GGA-PBEsol predicts that tetragonal Na2MnSnTe4 (P-4) has a mean electron mass of 0.64 electron masses. GGA-PBEsol gives ZrGeO4 (C2/m) a volume of 13 Å³ per atom. Measurements on ZrGeO4 (I41/a) find a volume of 10.41 Å³/atom (diffraction).